DFT results

| Crystal | Space group | System | Functional | Remark | Result | measured |
|---|---|---|---|---|---|---|
| PdNi$_3$ | R-3m, #166 | (10-10) surface plane, 5.2 Å slab | DFT-PBEsol | - | E$_{surf}$ 2.2 J m⁻² | - |
| V$_4$CrMn$_3$ | P4/mmm, #123 | - | DFT-PBEsol | - | heat of formation -0.3 eV per atom | - |
| TiRuPtAl | P4mm, #99 | - | PET-OMat-S (machine-learned potential) | - | incompressibility 196 GPa | - |
| NbAu$_2$ | Cmmm, #65 | - | DFT-r2SCAN | - | a 4.661 angstrom; b-axis lattice constant 8.075 angstrom; c-axis length 2.742 angstrom; crystallographic density D$_x$ 15.66 g cm⁻³; average nearest-neighbour interatomic distance 2.708 angstrom; average distance between Nb and its 14 nearest neighbours 2.981 angstrom | - |
| Zr$_4$SeS | C2/m, #12 | - | GFN1-xTB (tight binding) | - | density of states N(E) averaged over approximately E$_F$ ± 0.4 eV 2.952 states/eV per atom | - |
| WSTe | Pmma, #51 | 2D form, 2L | r2SCAN+D3(BJ) | - | electron affinity χ 3.9 eV | - |
| Co4PdSe8 | I-4m2 | Zn substituting for Co, 1 in 8 | DFT (LDA) | - | density of states N(E) averaged over approximately E$_F$ ± 0.4 eV 0.699 states/eV per atom | - |
| MgCo$_2$AsP | Fmm2, #42 | - | DFT (LDA) | - | computed energy gap 0.0 eV | - |
| beryllium diphosphide | C2/c, #15 | - | GW (G0W0@r2SCAN) | - | computed largest spacing between adjacent energy levels near the Fermi level 1.558 eV; computed energy of the lowest unoccupied state relative to the highest occupied state 1.558 eV | - |
| palladium ditelluride | P-3m1, #164 | substitutional cadmium impurity at the palladium site, 16.7% Cd-doped | DFT (LDA) | - | density of states N(E) averaged over approximately E$_F$ ± 0.4 eV 0.509 states/eV per atom | - |
| nickel diphosphide | Pnnm, #58 | substitutional platinum impurity at the nickel site, 1 out of 8 | DFT-r2SCAN | - | a 4.390 angstrom; b-axis lattice constant 5.492 angstrom; c-axis length 3.496 angstrom; ⟨d$_{NN}$⟩ (dopant site, 6-fold coordination) 2.367 angstrom; lattice volume change on a per-atom basis 2.417 % | - |
| CaSn$_2$Te$_3$ | P-3m1, #164 | (10-10) surface plane, 7.7 Å slab | DFT-PBEsol | - | VBM depth below vacuum 4.8 eV | - |
| W$_2$B$_3$ | Imm2, #44 | (100) surface plane, 12.1 Å slab | DFT-r2SCAN | - | average nearest-neighbour interatomic distance 1.943 angstrom; film thickness t from the outermost nuclear positions 10.70 angstrom; min. internuclear distance 1.665 angstrom | - |
| TiV$_2$ | I4/mmm, #139 | (110) surface plane, 8.6 Å slab | DFT-r2SCAN | - | vacuum work function 4.7 eV | - |
| In$_3$GaPAs$_3$ | P3m1, #156 | substitutional silicon impurity at the arsenic site (next to 3 Ga and 1 In), 1 out of 12 | DFT-HSE06 | - | ΔE$_{sub}$ 1.8 eV | - |
| MgHgSe2 | Cm | (010) surface, 10.7 Å film | DFT-r2SCAN | - | electron affinity χ 4.3 eV | - |
| Rh$_8$Cu | I4/mmm, #139 | (100) surface plane, 8.0 Å slab | DFT-HSE06 | - | density of states N(E) averaged over approximately E$_F$ ± 0.2 eV 0.780 states/eV per atom | - |
| CsCl-type RhIn | Pm-3m | Ta substituting for Rh, 1 in 16 | r2SCAN+SOC | doubtful: it includes the strain energy of another functional's geometry | ΔE$_{sub}$ 2.6 eV | - |
| La2Cu3Ga4Ge | P-4m2 | neutral Ge-on-Cu antisite (4-fold site), 40-atom cell | r2SCAN+SOC | - | density of states N(E) averaged over approximately E$_F$ ± 0.4 eV 0.350 states/eV per atom | - |
| InAlPAs | P1 | neutral Al vacancy (next to 3 As and 1 P), 32-atom cell | rSCAN | - | computed largest spacing between adjacent energy levels near the Fermi level 1.296 eV; computed energy of the lowest unoccupied state relative to the highest occupied state 0.000 eV | - |
| ScZr$_5$N$_6$ | C2/m, #12 | substitutional hafnium impurity at the zirconium site (site 3 of 3), 1 out of 15 | DFT-PBEsol | doubtful: two programs disagree under PBEsol | ΔE$_{sub}$ 0.0 eV | - |
| MgZn$_2$ | C2/c, #15 | (001) surface plane, 12.1 Å slab | DFT-r2SCAN | - | density of states N(E) averaged over approximately E$_F$ ± 0.2 eV 0.254 states/eV per atom | - |
| V$_2$Se | P4/nmm, #129 | 2D form, 1L | rVV10 | - | density of states N(E) averaged over approximately E$_F$ ± 0.2 eV 0.891 states/eV per atom | - |
| La$_2$Zn$_7$Ga | P-4m2, #115 | neutral missing zinc atom (site 3 of 5), 30-atom simulation cell | optPBE-vdW | - | density of states N(E) averaged over approximately E$_F$ ± 0.4 eV 0.607 states/eV per atom | - |
| Cu$_4$Zn$_3$ | R-3, #148 | substitutional aluminum impurity at the zinc site, 1 out of 12 | DFT-HSE06 | - | ΔE$_{sub}$ -0.4 eV | - |
| ScAg$_2$InO$_4$ | P-3m1, #164 | - | DFT-HSE06 | - | computed energy gap 2.2 eV | - |
| CrAu$_8$Ag$_2$ | P-1, #2 | (100) surface plane, 9.8 Å slab | HISS | not the ground state | computed energy gap 0.0 eV | - |
| TaAg$_5$Pt$_3$ | Imm2, #44 | - | DFT (LDA) | - | density of states N(E) averaged over approximately E$_F$ ± 0.4 eV 0.482 states/eV per atom | - |
| Ta4Ir | I4/m | (100) surface, 10.7 Å film | DFT-PBEsol | - | E$_{surf}$ 3.0 J m⁻² | - |
| PrCd$_2$ | P6/mmm, #191 | - | DFT-PBEsol | - | heat of formation -0.3 eV per atom | formation enthalpy = -138 kJ/mol (powder, 298 K, solution calorimetry in liquid Sn) |
| RbAgS$_3$ | C2/c, #15 | (001) surface plane, 10.5 Å slab | DFT (LDA) | doubtful: it includes the strain energy of another functional's geometry | E$_{surf}$ 0.2 J m⁻² | - |
| TiAgIn | C2/m | (100) surface, 14.3 Å film | DFT-r2SCAN | - | average nearest-neighbour interatomic distance 2.856 angstrom; film thickness t from the outermost nuclear positions 12.33 angstrom; min. internuclear distance 2.790 angstrom | - |